Simulation summary

- Cd1 Ga2 S3 Se1 (space group P1): HSE (remark: without LO-TO splitting) highest optical phonon frequency at Γ 356 cm^-1
- ordered TiAuCuIn₀.₅Al₀.₅ (space group P4̄m2): GGA-PBEsol (remark: without LO-TO splitting) highest optical phonon frequency at Γ 282 cm^-1
- MgCd2S2Te (space group P3m1), at 1.5 GPa: HSE (remark: without LO-TO splitting) highest optical phonon frequency at Γ 313 cm^-1
- Ca5Se4Te (space group I4/m): r²SCAN+D3(BJ)-ATM (remark: without LO-TO splitting) highest optical phonon frequency at Γ 241 cm^-1
- NaAsS2 (space group C2/c): N12 (remark: without LO-TO splitting) highest optical phonon frequency at Γ 384 cm^-1
- BaPdTe (space group F-43m): rVV10 (remark: without LO-TO splitting) highest optical phonon frequency at Γ 115 cm^-1
- Co2 Ge2 In1 (space group P3̄m1): HSEsol (remark: without LO-TO splitting) highest optical phonon frequency at Γ 340 cm^-1
- H4 Pd1 Sr1 (space group Immm), +3% shear strain between [001] and [100]: GGA-PBEsol (remark: without LO-TO splitting) highest optical phonon frequency at Γ 1922 cm^-1
- Bi1 Sb1 Te3 (space group P2/m), at 1 GPa: rVV10 (remark: without LO-TO splitting) highest optical phonon frequency at Γ 149 cm^-1 [experiment: Bi1 Sb1 Te3 (alloy, R-3m) at ambient pressure: highest zone-centre phonon 155.5 cm⁻¹ (Raman)]
- Ru5 Si4 Ta1 (space group P4/mmm): SevenNet-0 (machine-learned potential) (remark: without LO-TO splitting) highest optical phonon frequency at Γ 354 cm^-1
- ordered Hg₀.₂Zn₀.₈Se₀.₄Te₀.₆ (space group R3m), +1.2% uniaxial strain along [11-20]: GGA-PBEsol (remark: without LO-TO splitting) highest optical phonon frequency at Γ 215 cm^-1
- Co1 Pt1 (space group R3̄m), on the lattice of RhPt: PET-OMat-S (machine-learned potential) (remark: without LO-TO splitting) highest optical phonon frequency at Γ 207 cm^-1
- F6 Mn1 Pb1 (space group R3̄m): r²SCAN (remark: without LO-TO splitting) highest optical phonon frequency at Γ 620 cm^-1
- Al2 W1 (space group Cmcm), at 1.5 GPa: GGA-PBEsol (remark: without LO-TO splitting) highest optical phonon frequency at Γ 427 cm^-1
- Cu2 In1 Ni1 (space group I4̄m2): r²SCAN (remark: without LO-TO splitting) highest optical phonon frequency at Γ 229 cm^-1
- Bi2 Hf1 O6 Sr1 (space group R3): GGA-PBEsol (remark: without LO-TO splitting) highest optical phonon frequency at Γ 614 cm^-1
- B1 Ni1 Rh2 Y1 (space group P4/mmm): GGA-PBEsol (remark: without LO-TO splitting) highest optical phonon frequency at Γ 547 cm^-1
- Al6 N5 P1 (space group P31m), -2.4% biaxial strain in the (0001) plane: GGA-PBEsol (remark: without LO-TO splitting) highest optical phonon frequency at Γ 754 cm^-1
- V4FeW3 (space group Im-3m), +3.6% shear strain between [110] and [001]: HSE (remark: without LO-TO splitting) highest optical phonon frequency at Γ 335 cm^-1
- Fe2CoGe (space group P4/mmm), +0.5% biaxial strain in the (100) plane: PET-OMat-S (machine-learned potential) (remark: without LO-TO splitting) highest optical phonon frequency at Γ 275 cm^-1
- Ag1 Au2 Sn1 (space group Pm): GGA-PBEsol (remark: without LO-TO splitting) highest optical phonon frequency at Γ 154 cm^-1
- Al4 As1 N1 P2 (space group Pmm2): GGA-PBEsol (remark: without LO-TO splitting) highest optical phonon frequency at Γ 514 cm^-1
- C1 Cr1 N1 Ti1 (space group R3m), at 7.5 GPa: r²SCAN (remark: without LO-TO splitting) highest optical phonon frequency at Γ 713 cm^-1
- Al4 Cu1 Pt1 Rh2 (space group C222): MACE-MPA-0 (machine-learned potential) (remark: without LO-TO splitting) highest optical phonon frequency at Γ 418 cm^-1
- Nb1 S3 Te1 Ti1 (space group P3m1): HSE06+D3(BJ) (remark: without LO-TO splitting) highest optical phonon frequency at Γ 428 cm^-1
- ordered Sn₀.₈Ge₀.₂Te (space group I4): r²SCAN (remark: without LO-TO splitting) highest optical phonon frequency at Γ 146 cm^-1
- Al8 N1 P7 (space group P4̄m2), at 3 GPa: GGA-PBEsol (remark: without LO-TO splitting) highest optical phonon frequency at Γ 566 cm^-1
- C5 Nb1 Si4 (space group P3m1): GGA-PBEsol (remark: without LO-TO splitting) highest optical phonon frequency at Γ 857 cm^-1
- ordered In₀.₇₅Ga₀.₂₅Se₀.₅S₀.₅ (space group R3m), at 6 GPa: rVV10 (remark: without LO-TO splitting) highest optical phonon frequency at Γ 302 cm^-1
- Cu4SiGeS6 (space group Cm): PET-OMat-S (machine-learned potential) (remark: without LO-TO splitting) highest optical phonon frequency at Γ 512 cm^-1
- Hf1 In2 Tl1 (space group I4̄m2): HISS (remark: without LO-TO splitting) highest optical phonon frequency at Γ 158 cm^-1
- Au1 In1 Ni1 (space group Imma): HISS+SOC (remark: without LO-TO splitting) highest optical phonon frequency at Γ 254 cm^-1